Calculated properties

Sn₅Ge₁₁ (P3m1) by revPBE+D3(BJ) → calculated band gap 0.00 eV
Ti₃TaSi₄ (Pmmm), uniaxial [100] strain of -0.8% by SCAN → density of states within about 0.2 eV of the Fermi level 0.519 states/eV per atom
eta-Sn₄Au (Ccce), -0.75% (001) biaxial strain by GGA-PBEsol → longest distance from Sn to its first shell of neighbours 3.015 Å, strain normal to the (001) plane 0.690 %
cubic spinel germanium nitride by GGA-PBE (remark: without LO-TO splitting) → highest zone-center phonon frequency 795 cm-1; vs experimental value: highest zone-centre phonon 854 cm⁻¹ (polycrystal, Raman)